Calculated properties

According to r2SCAN, RbBr3 in Pnma, #62 has a volume of 36.1 Å³ per atom.
At the r²SCAN+rVV10 level, BaSrPb in Pmc21, #26 shows a volume of 41.1 Å³ per atom.
At the r²SCAN+rVV10 level, Sb2S3 in P21/m, #11 shows a volume of 25.0 Å³ per atom. In experiments on Sb2S3 (Pnma), the volume is 24.25 Å³/atom (diffraction).
According to rev-vdW-DF2, RbNaZn2P2 in Pmma, #51 has a volume of 23.6 Å³ per atom.
According to r2SCAN, Hf2Zr3Ir3H in P63/mcm has a volume of 17.2 Å³ per atom.
According to r2SCAN, Li2Ag in P6/mmm, #191 has a volume of 16.1 Å³ per atom.
At the r²SCAN+rVV10 level, RbInSe2 in P41212 shows a volume of 33.5 Å³ per atom. Experiment gives RbInSe2 (C2/c) a volume of 32.77 Å³/atom (diffraction).
According to r2SCAN, Cs2PdF6 in Fm-3m has a volume of 20.3 Å³ per atom. As measured, Cs2PdF6 (Fm-3m) has a volume of 20.25 Å³/atom (diffraction).